formula  symmetry  system  functional  remark  magnetic moment [μB per atom]  experimental value
Mn3 N1  No. 182  +0.8% biaxial strain in the (10-10) plane  PBEsol  -  0.66  -
neodymium zirconium oxide  No. 12  on the lattice of Gd2Zr2O7  HLE16  -  0.55  -
Mn3Fe6Co2Ni4  P-1  -  r²SCAN  -  2.23  -
Fe3CoSi4  R3  -  optB88-vdW  -  0.15  -
Cu1 Mn1 O2  No. 2  +2% biaxial strain in the (001) plane  HSEsol  -  0.00  -
Co1 Cr1 Pt2  No. 123  +4.5% biaxial strain in the (001) plane  r2SCAN+SOC  -  1.34  -
cobaltous chloride  -  two-dimensional crystal  LDA  -  1.00  -
OsReO6  -  sheet  r2SCAN+rVV10  -  0.15  -
F6 Fe1 Ge2  No. 2  -3% biaxial strain in the (001) plane  r²SCAN  -  0.44  -
Mo1 O8 Sr1 V2  No. 12  -  PBEsol+U  -  0.17  -
Co3 Ge1 Si1  No. 63  spins alternating (100) planes  PBEsol  -  0.00  -
Mn12Si5  R32  -  WC  -  1.64  -
Rb2MgMnF6  P4/mmm  +0.5% biaxial strain in the (001) plane  HSE06  not the ground state  0.50  -
Mn2 Ni5 Sb1  No. 139  -  LAK  -  0.00  -
TaNbMn2Ni4  P4/mmm  -  r²SCAN  -  0.71  -
D022 VPt3  I4/mmm  -  WC  -  0.14  saturation moment per atom = 0.025 μB (4.2 K, high-field magnetization to 150 kOe)